Computed values

1. MoW$_{2}$O$_{9}$ (space group P$\bar{3}$m1, trigonal): PET-OMAD-S (machine-learned potential) atomic volume 14 A^3/atom
2. Al$_{2}$PAs (space group P3m1, trigonal): PBE atomic volume 22 A^3/atom
3. vanadium diboride (space group Cmmm, orthorhombic): PBEsol atomic volume 8 A^3/atom; vs expt.: VB2 (P6/mmm): volume 7.93 Å³/atom (295 K, diffraction)
4. Au$_{9}$HgSn$_{2}$ (space group C2, monoclinic): PET-MAD-S 1.6 (machine-learned potential) atomic volume 19 A^3/atom
5. Ga$_{2}$NP (space group P3m1, trigonal): r2SCAN+D3(BJ)-ATM atomic volume 15 A^3/atom
6. MgCdTiSnO$_{6}$ (space group R3, rhombohedral): PBEsol atomic volume 12 A^3/atom
7. W$_{2}$Mo$_{5}$ (space group R$\bar{3}$m, rhombohedral): PET-MAD-S 1.6 (machine-learned potential) atomic volume 16 A^3/atom
8. Hf$_{3}$NbN$_{4}$ (space group C2/m, monoclinic): MACE-MPA-0 (machine-learned potential) atomic volume 12 A^3/atom
9. AgSe (space group F$\bar{4}$3m, cubic): PBEsol atomic volume 25 A^3/atom
10. CaFeCoP$_{2}$ (space group I$\bar{4}$m2, tetragonal): PBE atomic volume 14 A^3/atom
11. SnGeSeS (space group Pm, monoclinic): rVV10 atomic volume 26 A^3/atom
12. wurtzite InN (space group P63mc): PBE+D3(BJ) atomic volume 16 A^3/atom; vs expt.: volume 15.39 Å³/atom (diffraction)
13. Ti$_{4}$PdPt$_{3}$Sn$_{3}$Si (space group R3m, rhombohedral): PET-OMAD-S (machine-learned potential) atomic volume 19 A^3/atom
14. Ge$_{5}$STe$_{4}$ (space group Cm, monoclinic): PET-MAD-S 1.6 (machine-learned potential) atomic volume 27 A^3/atom
15. SnGeO$_{4}$ (space group Cmmm, orthorhombic): LDA atomic volume 10 A^3/atom
16. LaSbTe (space group P4/nmm, tetragonal): PET-OMAD-S (machine-learned potential) atomic volume 31 A^3/atom
17. ScGaN$_{2}$ (space group P4/mmm, tetragonal): PBE atomic volume 11 A^3/atom
18. FeCo (space group P$\bar{6}$m2, hexagonal): EAM (force field) atomic volume 11 A^3/atom; vs expt.: FeCo (Pm-3m): volume 11.66 Å³/atom (diffraction)
19. diamond cubic tin: PBE atomic volume 37 A^3/atom; vs expt.: volume 34.19 Å³/atom (diffraction)
20. Ga$_{4}$AlP$_{2}$Sb$_{3}$ (space group P1, triclinic): r2SCAN atomic volume 25 A^3/atom
21. TiAl2 (space group Cmmm): PBEsol atomic volume 16 A^3/atom; vs expt.: volume 16.09 Å³/atom (diffraction)
22. SnCdTe$_{2}$ (space group R$\bar{3}$m, rhombohedral): PET-MAD-S 1.6 (machine-learned potential) atomic volume 30 A^3/atom
23. anti-litharge copper(I) iodide: PET-MAD-S 1.6+D3(BJ) (machine-learned potential) atomic volume 26 A^3/atom; vs expt.: CuI (F-43m): volume 29.08 Å³/atom (diffraction)
24. TaNb$_{3}$N$_{4}$ (space group P$\bar{6}$m2, hexagonal): PBEsol atomic volume 10 A^3/atom
25. L12 Ni3Fe (space group Pm-3m): PBEsol atomic volume 11 A^3/atom; vs expt.: volume 11.14 Å³/atom (diffraction)
26. SiSn (space group Cm): PET-MAD-S 1.6 (machine-learned potential) atomic volume 27 A^3/atom
27. Sr$_{2}$TiSnO$_{6}$ (space group Fm$\bar{3}$m, cubic): MACE-MPA-0 (machine-learned potential) atomic volume 13 A^3/atom
28. Ba$_{3}$SrZr$_{4}$O$_{12}$ (space group Pm, monoclinic): rigid-ion Morse (force field) (remark: doubtful) atomic volume 15 A^3/atom
29. SnSi$_{3}$O$_{8}$ (space group Pmmm, orthorhombic): PBE atomic volume 9 A^3/atom
30. In$_{2}$Al$_{5}$GaAs$_{5}$N$_{3}$ (space group Pm, monoclinic): r2SCAN atomic volume 18 A^3/atom
31. Ta2MoCN2 (space group Pm): r2SCAN atomic volume 11 A^3/atom
32. α-cristobalite silica: PBE+D3 atomic volume 13 A^3/atom; vs expt.: volume 14.27 Å³/atom (296 K, diffraction)